Relaxed structures from a DFT study of Rh on Dy's site in Dy2O3 (Ia-3)

They can include metastable forms and reference structures, such as a clean host or a free molecule. Learned potentials proposed many of the starting structures, and made any amorphous part.

A periodic cell (Dy31O48Rh, charge +3, atomic moments summing to 2.9 μB), relaxed in r2SCAN with forces of up to 0.19 eV/Å left:
80
Lattice="0 0 -10.5989 0 10.5989 0 10.5989 0 0" pbc="T T T"
Dy 7.964 7.632 -10.591
Dy 2.679 8.322 -10.583
O 6.78 3.938 -9.542
O 1.498 6.74 -9.531
O 9.194 9.245 -9.546
O 3.469 1.267 -9.36
O 9.541 1.506 -9.232
O 1.017 3.854 -9.241
O 6.295 6.849 -9.229
O 6.641 1.067 -9.111
O 3.915 4.202 -9.108
O 9.215 6.375 -9.078
O 4.217 9.351 -9.071
O 1.595 9.689 -8.929
Dy 5.317 2.672 -8.286
Dy 0.001 7.931 -8.255
Rh 3.033 0.002 -7.952
Dy 8.298 0 -7.952
Dy 2.304 5.299 -7.952
Dy 7.611 5.3 -7.95
Dy 0.002 2.669 -7.648
Dy 5.317 7.928 -7.619
O 1.595 0.912 -6.975
O 4.217 1.248 -6.833
O 9.214 4.224 -6.824
O 3.915 6.398 -6.795
O 6.64 9.533 -6.791
O 6.297 3.749 -6.674
O 1.017 6.745 -6.661
O 9.541 9.093 -6.671
O 3.464 9.331 -6.548
O 9.193 1.354 -6.358
O 1.498 3.859 -6.37
O 6.778 6.662 -6.359
Dy 2.68 2.277 -5.319
Dy 7.965 2.967 -5.311
Dy 5.291 5.303 -5.295
Dy 10.584 5.263 -5.293
Dy 2.578 7.565 -5.283
Dy 7.962 8.259 -5.3
Dy 0.011 10.535 -5.294
Dy 5.363 10.582 -5.261
O 6.789 1.336 -4.292
O 3.792 3.901 -4.281
O 9.116 6.663 -4.249
O 1.519 9.21 -4.224
O 1.078 1.496 -4.003
O 3.95 1.03 -3.851
O 9.532 3.784 -3.937
O 4.239 6.803 -3.932
O 6.353 9.097 -3.922
O 6.665 4.241 -3.823
O 1.367 6.331 -3.812
O 9.258 9.558 -3.817
Dy 5.298 2.662 -2.996
Dy 0.003 7.935 -2.959
Dy 2.335 0 -2.652
Dy 7.639 -0.001 -2.652
Dy 2.993 5.3 -2.652
Dy 8.274 5.299 -2.651
Dy 0.003 2.664 -2.344
Dy 5.296 7.937 -2.308
O 9.258 1.042 -1.487
O 1.367 4.268 -1.492
O 6.665 6.358 -1.481
O 3.95 9.569 -1.454
O 6.353 1.502 -1.381
O 4.24 3.795 -1.372
O 9.532 6.816 -1.366
O 1.078 9.105 -1.302
O 1.519 1.39 -1.08
O 9.117 3.936 -1.054
O 3.792 6.698 -1.022
O 6.79 9.262 -1.013
Dy 5.363 0.017 -0.043
Dy 0.012 0.065 -0.01
Dy 7.961 2.34 -0.006
Dy 2.579 3.034 -0.021
Dy 5.292 5.296 -0.01
Dy 10.585 5.336 -0.011

A periodic cell (Dy31O48Rh, charge -2, atomic moments summing to 2 μB), relaxed in r2SCAN with forces of up to 0.23 eV/Å left:
80
Lattice="0 0 -10.5989 0 10.5989 0 10.5989 0 0" pbc="T T T"
Dy 5.303 5.31 -10.594
Dy 10.594 5.298 -10.591
Dy 7.97 7.64 -10.584
Dy 2.623 8.308 -10.573
Rh 0.1 0.106 -10.49
O 6.778 3.929 -9.56
O 1.491 6.646 -9.562
O 3.81 1.387 -9.547
O 9.009 9.175 -9.433
O 1.05 3.812 -9.212
O 6.348 6.793 -9.219
O 4.306 9.12 -9.217
O 6.644 1.037 -9.108
O 9.388 1.674 -9.121
O 3.936 4.269 -9.093
O 9.219 6.309 -9.108
O 1.477 9.396 -8.94
Dy 5.301 2.644 -8.301
Dy 10.576 7.981 -8.301
Dy 8.307 0.028 -7.979
Dy 2.297 5.301 -7.955
Dy 7.609 5.284 -7.959
Dy 2.984 10.593 -7.963
Dy 10.593 2.635 -7.613
Dy 5.319 7.967 -7.603
O 1.387 1.049 -6.785
O 9.226 4.26 -6.775
O 3.936 6.35 -6.796
O 6.683 9.568 -6.784
O 4.268 1.506 -6.661
O 6.349 3.802 -6.662
O 1.039 6.783 -6.673
O 9.565 9.105 -6.637
O 9.119 1.381 -6.293
O 1.503 3.937 -6.329
O 6.804 6.671 -6.342
O 3.824 9.227 -6.337
Dy 5.31 0.005 -5.295
Dy 2.644 2.298 -5.297
Dy 7.966 2.996 -5.28
Dy 0.004 5.305 -5.289
Dy 5.302 5.303 -5.297
Dy 2.639 7.609 -5.315
Dy 7.963 8.303 -5.293
Dy 0.007 10.594 -5.3
O 6.793 1.38 -4.252
O 9.096 6.668 -4.256
O 1.488 9.218 -4.291
O 3.803 3.938 -4.249
O 1.039 1.493 -3.952
O 9.566 3.815 -3.914
O 4.256 6.807 -3.929
O 6.346 9.096 -3.932
O 3.929 1.04 -3.816
O 6.671 4.258 -3.794
O 1.38 6.345 -3.807
O 9.229 9.547 -3.791
Dy 5.284 2.64 -2.99
Dy 0.015 7.971 -2.96
Dy 7.641 0.015 -2.628
Dy 2.996 5.319 -2.632
Dy 8.302 5.307 -2.637
Dy 2.3 10.575 -2.62
Dy 0.027 2.62 -2.29
Dy 5.308 7.962 -2.298
O 9.176 1.166 -1.586
O 1.381 4.303 -1.482
O 6.667 6.343 -1.503
O 3.966 9.565 -1.497
O 6.309 1.491 -1.381
O 4.258 3.822 -1.372
O 9.545 6.808 -1.369
O 1.175 9.003 -1.431
O 1.666 1.468 -1.198
O 6.807 9.229 -1.054
O 9.104 3.964 -1.034
O 3.817 6.684 -1.032
Dy 5.297 0.009 -0.005
Dy 7.978 2.302 -0.023
Dy 2.634 2.985 -0.005

A periodic cell (Dy31O48Rh, charge -3, atomic moments summing to 1 μB), relaxed in r2SCAN:
80
Lattice="0 0 -10.5989 0 10.5989 0 10.5989 0 0" pbc="T T T"
Dy 5.299 5.292 -10.584
Dy 10.567 5.269 -10.586
Dy 7.949 7.615 -10.564
Dy 5.305 10.595 -10.579
Dy 2.643 2.993 -10.55
Dy 2.592 8.297 -10.544
Rh 0.338 1.487 -10.256
O 6.782 3.909 -9.555
O 1.472 6.617 -9.564
O 3.854 1.392 -9.532
O 8.883 9.09 -9.328
O 1.012 3.835 -9.159
O 6.327 6.768 -9.203
O 4.311 9.123 -9.204
O 6.644 1.02 -9.086
O 3.932 4.267 -9.062
O 9.202 6.269 -9.105
O 9.305 1.698 -8.997
O 1.5 9.322 -8.876
Dy 5.317 2.628 -8.286
Dy 10.549 7.983 -8.296
Dy 2.935 0.017 -7.98
Dy 8.287 0.002 -7.943
Dy 2.279 5.309 -7.941
Dy 7.605 5.264 -7.948
Dy 5.305 7.967 -7.6
Dy 0.029 2.618 -7.528
O 3.924 6.345 -6.794
O 6.665 9.556 -6.762
O 1.387 1.03 -6.704
O 9.213 4.257 -6.746
O 1.018 6.772 -6.667
O 4.261 1.517 -6.643
O 6.346 3.792 -6.642
O 9.559 9.097 -6.602
O 1.519 3.933 -6.293
O 6.792 6.657 -6.331
O 3.802 9.227 -6.339
O 9.117 1.37 -6.233
Dy 2.647 2.283 -5.255
Dy 5.287 5.294 -5.291
Dy 10.591 5.295 -5.279
Dy 2.624 7.608 -5.322
Dy 7.948 8.288 -5.282
Dy 5.278 10.592 -5.299
Dy 7.963 2.986 -5.25
Dy 10.585 10.586 -5.247
O 6.754 1.371 -4.261
O 9.086 6.655 -4.267
O 1.475 9.198 -4.304
O 3.794 3.932 -4.23
O 1.046 1.475 -3.916
O 9.559 3.823 -3.901
O 4.242 6.804 -3.927
O 6.311 9.075 -3.938
O 3.924 1.018 -3.798
O 6.648 4.252 -3.786
O 1.376 6.329 -3.813
O 9.203 9.517 -3.772
Dy 5.271 2.63 -2.97
Dy 0.012 7.941 -2.959
Dy 7.591 0.004 -2.644
Dy 2.99 5.324 -2.61
Dy 8.274 5.312 -2.64
Dy 2.305 10.516 -2.609
Dy 0.031 2.616 -2.269
Dy 5.288 7.952 -2.283
O 9.068 1.237 -1.741
O 1.388 4.318 -1.466
O 6.641 6.331 -1.497
O 1.245 8.887 -1.496
O 3.975 9.555 -1.476
O 6.28 1.481 -1.368
O 4.272 3.829 -1.37
O 9.53 6.802 -1.364
O 1.748 1.42 -1.196
O 9.027 4.005 -1.049
O 3.816 6.673 -1.007
O 6.797 9.21 -1.049
Dy 8.001 2.29 -0.05

A periodic cell (Dy63O96Rh), relaxed in r2SCAN:
160
Lattice="-10.5989 -10.5989 0 -10.5989 0 -10.5989 0 -10.5989 -10.5989" pbc="T T T"
O -12.009 -11.92 -20.25
O -14.842 -14.385 -19.834
O -17.276 -16.946 -19.701
Dy -13.584 -15.883 -18.552
Dy -12.857 -10.618 -18.589
Dy -15.898 -13.244 -18.208
Dy -10.576 -7.97 -18.231
O -17.272 -14.847 -17.388
O -14.516 -11.642 -17.409
O -9.222 -9.551 -17.379
O -16.946 -19.701 -17.276
O -14.848 -17.388 -17.272
O -11.638 -12.097 -17.297
O -12.092 -9.229 -16.982
O -19.701 -17.276 -16.946
O -14.404 -14.524 -16.947
Dy -13.245 -18.208 -15.898
Dy -15.898 -15.898 -15.898
Dy -18.552 -13.584 -15.883
Dy -13.249 -12.903 -15.912
Dy -10.6 -10.598 -15.903
Dy -7.944 -8.29 -15.893
O -12.101 -14.529 -14.856
O -9.107 -11.97 -14.853
O -14.399 -9.229 -14.856
O -14.385 -19.835 -14.842
O -17.388 -17.272 -14.848
O -11.643 -17.41 -14.516
O -16.946 -14.404 -14.523
O -14.856 -12.101 -14.529
O -9.555 -9.105 -14.525
O -11.644 -6.801 -14.531
O -14.524 -16.947 -14.405
O -9.229 -14.856 -14.398
O -19.835 -14.842 -14.385
O -11.975 -11.643 -14.413
O -6.666 -9.554 -14.397
Dy -15.883 -18.553 -13.584
Dy -10.603 -13.25 -13.595
Dy -12.908 -5.304 -13.254
Dy -18.208 -15.898 -13.245
Dy -12.903 -15.911 -13.249
Dy -13.595 -10.603 -13.25
Dy -8.293 -10.599 -13.247
Dy -2.966 -10.622 -13.228
Dy -10.618 -18.589 -12.857
Dy -5.304 -13.254 -12.908
Dy -15.911 -13.249 -12.903
Dy -10.599 -7.95 -12.905
O -9.229 -16.982 -12.092
O -14.529 -14.856 -12.101
O -17.297 -11.638 -12.098
O -6.673 -11.642 -12.093
O -11.972 -9.558 -12.097
O -9.228 -6.345 -12.09
O -11.92 -20.25 -12.009
O -11.643 -14.413 -11.975
O -9.558 -12.097 -11.972
O -14.853 -9.107 -11.97
O -4.216 -9.106 -11.968
O -6.342 -6.799 -11.968
O -11.646 -3.818 -11.976
O -20.25 -12.009 -11.92
O -12.098 -17.298 -11.638
O -17.41 -14.516 -11.642
O -6.801 -14.531 -11.644
O -14.413 -11.975 -11.643
O -3.818 -11.976 -11.646
O -9.101 -9.225 -11.64
O -12.093 -6.673 -11.642
Dy -7.97 -18.231 -10.576
Dy -10.598 -15.903 -10.6
Dy -13.25 -13.596 -10.603
Dy -18.589 -12.857 -10.618
Dy -7.95 -12.904 -10.598
Dy -15.903 -10.6 -10.598
Dy -10.599 -10.599 -10.599
Dy -5.295 -10.598 -10.599
Dy -13.247 -8.293 -10.599
Dy -2.608 -8.341 -10.581
Dy -7.948 -7.602 -10.595
Dy -10.599 -5.295 -10.598
Dy -5.299 -5.301 -10.599
Dy -13.228 -2.966 -10.621
O -9.105 -14.525 -9.555
O -12.097 -11.972 -9.558
O -17.38 -9.222 -9.552
O -6.785 -9.222 -9.554
O -14.397 -6.666 -9.554
O -3.787 -6.683 -9.555
O -9.1 -3.9 -9.56
O -0.946 -9.189 -9.278
O -9.551 -17.379 -9.222
O -14.856 -14.399 -9.229
O -16.982 -12.092 -9.229
O -6.345 -12.09 -9.228
O -11.64 -9.101 -9.225
O -9.554 -6.785 -9.223
O -9.278 -0.947 -9.189
O -11.97 -14.853 -9.107
O -9.225 -11.64 -9.101
O -14.525 -9.555 -9.105
O -3.9 -9.56 -9.1
O -6.668 -6.342 -9.097
O -11.968 -4.216 -9.106
Dy -10.599 -13.247 -8.293
Dy -15.894 -7.944 -8.29
Dy -5.287 -7.949 -8.294
Dy -10.58 -2.608 -8.341
Dy -18.232 -10.576 -7.97
Dy -12.904 -10.598 -7.95
Dy -2.99 -5.3 -7.952
Dy -8.29 -15.894 -7.944
Dy -7.602 -10.594 -7.948
Dy -8.294 -5.287 -7.949
Dy -10.594 -7.948 -7.602
Dy -5.314 -2.645 -7.614
O -14.531 -11.644 -6.801
O -9.223 -9.554 -6.785
O -1.363 -6.355 -6.813
O -11.968 -6.341 -6.799
O -6.674 -4.251 -6.793
O -9.554 -14.397 -6.666
O -11.642 -12.093 -6.673
O -6.342 -9.097 -6.668
O -4.251 -6.793 -6.674
O -9.555 -3.787 -6.682
O -6.813 -1.363 -6.356
O -6.799 -11.968 -6.341
O -12.091 -9.228 -6.345
O -9.097 -6.668 -6.342
O -3.809 -3.925 -6.35
Dy -13.254 -12.908 -5.304
Dy -10.598 -10.599 -5.295
Dy -5.3 -10.599 -5.298
Dy -7.949 -8.294 -5.286
Dy -2.645 -7.613 -5.314
Dy -10.599 -5.299 -5.299
Dy -5.299 -5.299 -5.299
Dy 0 -5.299 -5.299
Dy -7.952 -2.99 -5.299
Dy -5.299 0 -5.299
O -6.793 -6.674 -4.251
O -1.497 -3.922 -4.252
O -9.106 -11.969 -4.216
O -9.56 -9.1 -3.9
O -6.35 -3.809 -3.925
O -4.252 -1.497 -3.922
O -11.976 -11.646 -3.818
O -6.682 -9.555 -3.787
O -3.925 -6.35 -3.809
Dy -10.621 -13.228 -2.966
Dy -5.299 -7.952 -2.99
Dy -8.341 -10.581 -2.608
Dy -7.613 -5.314 -2.645
O -3.922 -4.252 -1.497
O -6.355 -6.812 -1.363
O -9.19 -9.278 -0.946
Dy -5.3 -5.299 0
Rh 0 0 0

A periodic cell (Dy63O96Rh, charge +2, atomic moments summing to 2 μB), relaxed in r2SCAN:
160
Lattice="-10.5989 -10.5989 0 -10.5989 0 -10.5989 0 -10.5989 -10.5989" pbc="T T T"
O -11.932 -11.859 -20.359
O -14.842 -14.385 -19.838
O -17.285 -16.95 -19.706
Dy -12.878 -10.623 -18.553
Dy -13.586 -15.884 -18.547
Dy -15.905 -13.249 -18.209
Dy -10.55 -7.946 -18.205
O -17.277 -14.848 -17.39
O -14.508 -11.636 -17.417
O -9.223 -9.564 -17.386
O -16.95 -19.707 -17.286
O -14.848 -17.39 -17.277
O -11.646 -12.097 -17.326
O -19.707 -17.286 -16.95
O -14.41 -14.523 -16.95
O -12.102 -9.23 -17.026
Dy -13.249 -18.209 -15.905
Dy -15.9 -15.9 -15.9
Dy -18.548 -13.586 -15.884
Dy -13.252 -12.915 -15.905
Dy -10.598 -10.603 -15.891
Dy -7.94 -8.293 -15.881
O -12.104 -14.537 -14.856
O -9.115 -11.97 -14.859
O -14.398 -9.231 -14.859
O -14.385 -19.839 -14.842
O -17.39 -17.277 -14.848
O -11.636 -17.417 -14.508
O -16.95 -14.41 -14.523
O -14.855 -12.104 -14.537
O -9.562 -9.108 -14.531
O -11.645 -6.8 -14.533
O -14.523 -16.951 -14.41
O -9.231 -14.859 -14.397
O -19.839 -14.842 -14.385
O -11.975 -11.648 -14.423
O -6.664 -9.554 -14.398
Dy -15.883 -18.548 -13.586
Dy -10.603 -13.252 -13.591
Dy -12.914 -15.905 -13.252
Dy -13.591 -10.603 -13.252
Dy -2.993 -10.648 -13.252
Dy -12.905 -5.316 -13.257
Dy -18.21 -15.905 -13.249
Dy -8.294 -10.6 -13.246
Dy -10.623 -18.553 -12.878
Dy -15.905 -13.252 -12.915
Dy -5.317 -13.257 -12.905
Dy -10.598 -7.952 -12.903
O -9.23 -17.027 -12.102
O -14.536 -14.856 -12.104
O -17.326 -11.646 -12.098
O -6.666 -11.635 -12.09
O -11.973 -9.555 -12.098
O -9.228 -6.339 -12.083
O -11.648 -14.424 -11.976
O -9.555 -12.098 -11.973
O -14.859 -9.115 -11.969
O -4.17 -9.096 -11.968
O -6.339 -6.8 -11.967
O -11.634 -3.813 -11.974
O -11.858 -20.36 -11.93
O -20.358 -11.932 -11.86
O -12.097 -17.327 -11.646
O -17.417 -14.508 -11.636
O -6.8 -14.533 -11.644
O -14.423 -11.976 -11.648
O -3.813 -11.974 -11.634
O -9.1 -9.225 -11.643
O -12.09 -6.666 -11.636
Dy -10.602 -15.891 -10.598
Dy -13.252 -13.591 -10.603
Dy -18.553 -12.878 -10.625
Dy -7.952 -12.903 -10.597
Dy -15.891 -10.598 -10.603
Dy -10.599 -10.599 -10.599
Dy -5.306 -10.599 -10.595
Dy -13.246 -8.294 -10.6
Dy -2.644 -8.32 -10.573
Dy -7.946 -7.606 -10.595
Dy -10.595 -5.306 -10.6
Dy -5.299 -5.3 -10.6
Dy -13.251 -2.993 -10.648
Dy -7.946 -18.204 -10.55
O -9.108 -14.531 -9.562
O -12.098 -11.973 -9.555
O -17.385 -9.223 -9.564
O -6.774 -9.222 -9.55
O -14.398 -6.664 -9.554
O -3.781 -6.689 -9.563
O -9.101 -3.87 -9.552
O -0.84 -9.265 -9.338
O -9.34 -0.837 -9.268
O -9.563 -17.385 -9.223
O -14.859 -14.398 -9.231
O -17.028 -12.102 -9.23
O -6.339 -12.082 -9.228
O -11.643 -9.1 -9.224
O -9.55 -6.774 -9.222
O -11.97 -14.859 -9.115
O -9.225 -11.643 -9.1
O -14.531 -9.562 -9.108
O -3.872 -9.552 -9.1
O -6.661 -6.342 -9.094
O -11.968 -4.171 -9.096
Dy -10.6 -13.246 -8.294
Dy -15.881 -7.94 -8.293
Dy -5.293 -7.946 -8.283
Dy -10.574 -2.645 -8.319
Dy -12.903 -10.597 -7.952
Dy -8.293 -15.881 -7.94
Dy -7.607 -10.594 -7.946
Dy -18.204 -10.549 -7.946
Dy -8.283 -5.293 -7.946
Dy -2.989 -5.293 -7.949
Dy -10.594 -7.946 -7.607
Dy -5.314 -2.65 -7.612
O -14.533 -11.645 -6.8
O -9.222 -9.55 -6.774
O -1.359 -6.356 -6.813
O -11.967 -6.339 -6.8
O -6.675 -4.247 -6.788
O -9.554 -14.398 -6.664
O -11.636 -12.09 -6.666
O -6.342 -9.094 -6.661
O -4.247 -6.788 -6.675
O -9.562 -3.781 -6.689
O -6.813 -1.359 -6.356
O -6.8 -11.967 -6.339
O -12.083 -9.228 -6.339
O -9.094 -6.661 -6.342
O -3.807 -3.921 -6.35
Dy -13.257 -12.905 -5.317
Dy -10.6 -10.595 -5.306
Dy -5.299 -10.599 -5.299
Dy -7.946 -8.283 -5.292
Dy -2.65 -7.612 -5.314
Dy -10.598 -5.3 -5.299
Dy -5.298 -5.298 -5.298
Dy 0 -5.3 -5.299
Dy -7.949 -2.988 -5.293
Dy -5.299 -0.001 -5.299
O -9.096 -11.968 -4.171
O -6.788 -6.674 -4.247
O -1.491 -3.912 -4.247
O -9.552 -9.101 -3.871
O -6.349 -3.807 -3.921
O -4.247 -1.491 -3.912
O -11.974 -11.634 -3.812
O -6.689 -9.561 -3.781
O -3.921 -6.349 -3.808
Dy -10.648 -13.252 -2.993
Dy -5.293 -7.949 -2.988
Dy -7.611 -5.314 -2.65
Dy -8.32 -10.575 -2.645
O -3.912 -4.247 -1.491
O -6.355 -6.812 -1.359
O -9.265 -9.339 -0.839
Dy -5.299 -5.299 0
Rh 0 0 0

A periodic cell (Dy63O96Rh, charge -2, atomic moments summing to 2 μB), relaxed in r2SCAN:
160
Lattice="-10.5989 -10.5989 0 -10.5989 0 -10.5989 0 -10.5989 -10.5989" pbc="T T T"
O -12.221 -12.059 -20.027
O -14.857 -14.407 -19.827
O -17.251 -16.927 -19.682
Dy -13.586 -15.895 -18.553
Dy -12.879 -10.579 -18.584
Dy -15.879 -13.239 -18.205
Dy -10.599 -7.965 -18.22
O -17.257 -14.845 -17.385
O -14.521 -11.634 -17.382
O -9.209 -9.54 -17.373
O -16.927 -19.682 -17.251
O -14.845 -17.385 -17.257
O -11.621 -12.089 -17.237
O -19.682 -17.251 -16.927
O -14.389 -14.519 -16.94
O -12.07 -9.222 -16.89
Dy -13.239 -18.206 -15.879
Dy -15.887 -15.888 -15.887
Dy -18.553 -13.586 -15.895
Dy -13.237 -12.889 -15.902
Dy -10.588 -10.595 -15.904
Dy -7.944 -8.282 -15.895
O -14.407 -19.827 -14.857
O -14.408 -9.225 -14.85
O -17.385 -17.257 -14.845
O -12.091 -14.519 -14.849
O -9.091 -11.975 -14.843
O -11.634 -17.383 -14.52
O -16.94 -14.389 -14.519
O -14.85 -12.091 -14.519
O -9.541 -9.098 -14.514
O -11.644 -6.801 -14.526
O -14.519 -16.94 -14.389
O -19.827 -14.857 -14.407
O -9.225 -14.851 -14.407
O -11.964 -11.638 -14.387
O -6.671 -9.553 -14.397
Dy -15.895 -18.553 -13.585
Dy -10.597 -13.248 -13.591
Dy -12.916 -5.302 -13.254
Dy -18.205 -15.879 -13.239
Dy -12.89 -15.902 -13.237
Dy -13.591 -10.597 -13.248
Dy -8.289 -10.6 -13.247
Dy -2.977 -10.599 -13.233
Dy -10.579 -18.584 -12.879
Dy -5.302 -13.254 -12.916
Dy -15.902 -13.237 -12.889
Dy -10.598 -7.95 -12.909
O -12.058 -20.027 -12.219
O -9.223 -16.891 -12.069
O -14.519 -14.85 -12.09
O -20.027 -12.221 -12.059
O -6.683 -11.657 -12.1
O -17.237 -11.621 -12.089
O -11.968 -9.557 -12.094
O -9.223 -6.355 -12.107
O -11.638 -14.388 -11.964
O -9.557 -12.094 -11.968
O -14.843 -9.091 -11.975
O -4.307 -9.128 -11.975
O -6.347 -6.79 -11.972
O -11.658 -3.824 -11.989
O -3.824 -11.989 -11.658
O -12.1 -6.684 -11.657
O -12.089 -17.237 -11.621
O -17.383 -14.521 -11.634
O -6.801 -14.526 -11.644
O -14.387 -11.964 -11.638
O -9.104 -9.23 -11.64
Dy -7.965 -18.22 -10.599
Dy -10.594 -15.904 -10.588
Dy -13.249 -13.591 -10.596
Dy -18.584 -12.879 -10.579
Dy -7.95 -12.909 -10.598
Dy -15.904 -10.588 -10.595
Dy -10.599 -10.599 -10.599
Dy -5.294 -10.61 -10.603
Dy -13.247 -8.289 -10.6
Dy -2.614 -8.318 -10.618
Dy -7.949 -7.607 -10.601
Dy -10.603 -5.294 -10.61
Dy -5.3 -5.3 -10.598
Dy -13.233 -2.978 -10.599
O -12.094 -11.968 -9.557
O -6.81 -9.234 -9.56
O -14.397 -6.671 -9.554
O -3.816 -6.677 -9.564
O -9.109 -3.96 -9.576
O -9.098 -14.514 -9.541
O -17.373 -9.209 -9.54
O -9.54 -17.373 -9.209
O -14.851 -14.408 -9.225
O -16.891 -12.07 -9.222
O -6.355 -12.107 -9.223
O -11.64 -9.104 -9.23
O -9.56 -6.81 -9.234
O -11.975 -14.843 -9.091
O -9.23 -11.641 -9.104
O -3.961 -9.577 -9.108
O -14.514 -9.541 -9.098
O -1.171 -8.977 -9.139
O -6.679 -6.348 -9.106
O -11.975 -4.307 -9.128
O -9.14 -1.171 -8.978
Dy -10.599 -13.247 -8.289
Dy -5.296 -7.961 -8.308
Dy -15.895 -7.944 -8.282
Dy -10.618 -2.614 -8.318
Dy -18.221 -10.599 -7.965
Dy -12.909 -10.598 -7.95
Dy -8.309 -5.296 -7.96
Dy -2.993 -5.319 -7.958
Dy -8.282 -15.895 -7.944
Dy -7.607 -10.601 -7.949
Dy -10.601 -7.949 -7.607
Dy -5.303 -2.645 -7.612
O -14.526 -11.644 -6.801
O -9.234 -9.56 -6.811
O -11.973 -6.347 -6.79
O -1.371 -6.341 -6.791
O -6.679 -4.258 -6.808
O -9.553 -14.397 -6.671
O -11.657 -12.1 -6.684
O -6.348 -9.107 -6.679
O -4.258 -6.809 -6.679
O -9.564 -3.816 -6.677
O -12.107 -9.223 -6.355
O -3.812 -3.941 -6.352
O -6.79 -11.973 -6.348
O -9.107 -6.679 -6.348
O -6.791 -1.371 -6.341
Dy -13.254 -12.916 -5.303
Dy -10.61 -10.603 -5.294
Dy -5.299 -10.599 -5.299
Dy -7.961 -8.308 -5.295
Dy -2.645 -7.612 -5.303
Dy -10.6 -5.3 -5.299
Dy -5.31 -5.31 -5.31
Dy 0 -5.299 -5.299
Dy -7.959 -2.993 -5.319
Dy -5.299 0 -5.299
O -9.128 -11.975 -4.308
O -6.809 -6.679 -4.258
O -1.516 -3.947 -4.27
O -9.577 -9.109 -3.961
O -6.352 -3.812 -3.941
O -4.27 -1.516 -3.947
O -11.988 -11.658 -3.824
O -6.677 -9.564 -3.816
O -3.941 -6.352 -3.812
Dy -10.599 -13.233 -2.978
Dy -5.319 -7.959 -2.992
Dy -8.318 -10.618 -2.614
Dy -7.612 -5.303 -2.645
O -3.947 -4.27 -1.516
O -6.341 -6.791 -1.371
O -8.977 -9.139 -1.171
Dy -5.299 -5.3 0
Rh 0 0 0.001
